Simulation summary

tin zinc oxide SnZn3O4 [P3m1] by DFT (PBEsol) => lattice constant a 3.276 Å, lattice constant c 11.38 Å, density 5.951 g/cm³, mean distance to the nearest neighbour 2.008 Å
zirconium aluminum oxide Zr10Al6O [P-31m], under biaxial strain of -3.6% in the (11-20) plane by DFT (PBE) => lattice constant a 8.145 Å, lattice constant c 5.316 Å, density 5.748 g/cm³, mean distance to the nearest neighbour 2.574 Å, shortest distance from Al to its first shell of neighbours 2.798 Å, longest distance from Al to its first shell of neighbours 3.577 Å
ordered Mo0.75W0.25Si2 [Immm] by DFT (r2SCAN) => lattice constant a 4.535 Å, lattice constant b 7.816 Å, lattice constant c 9.070 Å, density 7.194 g/cm³, mean distance to the nearest neighbour 2.585 Å, shortest distance from Si to its first shell of neighbours 2.573 Å
ScGaAl2N4 [Cm], +2.4% biaxial strain in the (010) plane by DFT (PBE) => lattice constant a 12.14 Å, lattice constant b 3.197 Å, lattice constant c 5.754 Å, density 3.793 g/cm³, mean distance to the nearest neighbour 1.957 Å, shortest distance from Ga to its first shell of neighbours 1.970 Å
t-Se, -0.8% axial strain in the [11-20] direction by PBE+D3(BJ) => lattice constant a 4.058 Å, lattice constant c 5.144 Å, density 5.391 g/cm³, mean distance to the nearest neighbour 2.445 Å, shortest distance from Se to its first shell of neighbours 2.445 Å, longest distance from Se to its first shell of neighbours 2.447 Å; vs experiment: unstrained Se (grey, P3121): density = 4.82 g/cm³ (293 K); unstrained Se (trigonal (A8), P3121): a = 4.364, c = 4.959 Å
InGaZnO4 [R3m], +1.2% biaxial strain in the (0001) plane by DFT (PBEsol) => lattice constant a 3.357 Å, lattice constant c 25.50 Å, density 6.283 g/cm³, mean distance to the nearest neighbour 1.990 Å, shortest distance from Zn to its first shell of neighbours 1.974 Å, longest distance from Zn to its first shell of neighbours 2.008 Å; vs experiment: InGaZnO4 (amorphous): density = 5.9 g/cm³ (film, X-ray reflectivity)
Na3O6SbV2 [C2/m] by PBE+U => lattice constant a 5.512 Å, lattice constant b 9.542 Å, lattice constant c 5.739 Å, β of the conventional cell 108.7 °
chromium platinum sulfide CrPtS4 [P2/m] by rev-vdW-DF2 => lattice constant a 5.005 Å, lattice constant b 3.497 Å, lattice constant c 5.993 Å, density 5.942 g/cm³, mean distance to the nearest neighbour 2.369 Å, β of the conventional cell 90.42 °
CMoNTi [P3m1], -1% axial strain in the [0001] direction by DFT (PBE) => lattice constant a 2.961 Å, lattice constant c 5.431 Å, density 6.840 g/cm³, mean distance to the nearest neighbour 2.151 Å, shortest distance from Mo to its first shell of neighbours 2.167 Å, longest distance from Mo to its first shell of neighbours 2.237 Å
Fe3PtNi3 [R3m], +2.4% biaxial strain in the (0001) plane by DFT (PBE) => lattice constant a 2.667 Å, lattice constant c 42.91 Å, density 10.15 g/cm³, mean distance to the nearest neighbour 2.501 Å, shortest distance from Ni to its first shell of neighbours 2.463 Å, longest distance from Ni to its first shell of neighbours 2.709 Å
Ni3ZnN [Pm-3m] by DFT (PBE) => lattice constant a 3.768 Å, density 7.931 g/cm³, mean distance to the nearest neighbour 2.040 Å; vs experiment: a = 3.765 Å (298 K, powder X-ray diffraction)
ordered Mg0.5Cd0.5Te [P3m1], P = 8 GPa by DFT (PBEsol) => lattice constant a 4.354 Å, lattice constant c 7.104 Å, density 5.581 g/cm³, mean distance to the nearest neighbour 2.655 Å, shortest distance from Te to its first shell of neighbours 2.640 Å, longest distance from Te to its first shell of neighbours 2.690 Å